Ca3SrNb2O9 [P-3m1] by HSE06 => calculated band-gap energy 4.5 eV
2H-copper(I) gallium oxide, +1% uniaxial strain along [0001] by PBEsol (remark: doubtful) => directional harmonic mean hole mass ⟨1/mh*⟩⁻¹ 4.147 m₀
GaLiCs2F6 [Fm-3m, no. 225] by LDA => calculated lowest direct bandgap 6.204 eV
Gd2Cu2In [P4/mbm] by r2SCAN => B0 75 GPa
Zn4S2SeTe [Pm], -2.4% biaxial strain in the (001) plane by Stillinger-Weber (force field) => ΔE vs. the undeformed cell 12.67 meV per atom, average in-plane normal stress (+ tensile, − compressive) -3.751 GPa
InHgAgTe3 [Cm, no. 8] by MACE-MPA-0 (machine-learned potential) => formation energy per atom -0.3 eV per atom
Hf3Ta2VN6 [P3m1] by SevenNet-l3i5 (machine-learned potential) => lowest zone-centre optic mode frequency (negative when imaginary) 53.99 cm⁻¹
GeO [Cmce] by r2SCAN+rVV10 => directional harmonic mean hole mass ⟨1/mh*⟩⁻¹ 1.090 m₀
Pb2SnMg3As3Sb3 [Cm, no. 8] by optB88-vdW => calculated band-gap energy 0.0 eV
Pd8Pt [I4/mmm, no. 139] by PET-OMAD-S (machine-learned potential) => formation energy per atom 0.0 eV per atom
niccolite (nickel monoarsenide), +1.5% biaxial strain in the (10-10) plane by PBEsol => lowest zone-centre optic mode frequency (negative when imaginary) 112.1 cm⁻¹
Co5Rh3 [I-4m2, no. 119] by PBEsol => DOS within ~0.2 eV of EF 1.502 states/eV per atom, spin polarization near EF -24.12 %, maximum site-projected spin moment 1.617 μB
ordered In0.5Al0.5Te [Cm, no. 8] by PET-OMAD-S (machine-learned potential) (remark: without LO-TO splitting) => ω_max(Γ) 340 cm⁻¹
NbBi3O7 [C2221, no. 20] by MACE-MPA-0 (machine-learned potential) (remark: without LO-TO splitting) => ω_max(Γ) 773 cm⁻¹
dimorphite (tetraarsenic trisulfide), at 1.5 GPa by r2SCAN+D3(BJ) => average volume per atom 24 Å3/atom; vs lab value: As4S3 (Pnma) at ambient pressure: volume = 26.08 Å³/atom (diffraction)
C6H12N2Te4 [P-1, no. 2] by rVV10 => B0 20 GPa
ZrMo2S4Te2 [P-3m1, no. 164] by PBEsol+DMFT => largest local d moment surviving at long times in the paramagnet 0.125 μB, maximum instantaneous local moment of a d shell 1.841 μB, QP mass enhancement 1.087
AgScO2 [P63/mmc, no. 194] by PET-MAD-S 1.6 (machine-learned potential) => G_VRH 36.92 GPa, modulus of elasticity (Hill average) 101.2 GPa, elastic stiffness coefficient c11 214.1 GPa, elastic stiffness coefficient c12 64.96 GPa, elastic stiffness coefficient c13 76.32 GPa, elastic stiffness coefficient c33 338.0 GPa
Ni3Ir8 [C2/m, no. 12], -0.75% uniaxial strain along [001] by PBEsol => average volume per atom 13 Å3/atom
Ga3Ta5 [I4/mcm, no. 140] by r2SCAN+rVV10 => DOS within ~0.4 eV of EF 0.536 states/eV per atom
Co7Pd [P-6m2] by LDA => net magnetization 1.4 Bohr magnetons per atom
NbRu3 [I4/mmm], on the lattice of NbAl3 by WC => DOS within ~0.2 eV of EF 1.267 states/eV per atom, mean Fermi speed 3.761 10⁵ m/s
InPt5Co4 [P4/mmm, no. 123] by LDA (remark: without LO-TO splitting) => ω_max(Γ) 265 cm⁻¹
C6H2B2Cl2Se4 [P-1] by rVV10 => average volume per atom 19 Å3/atom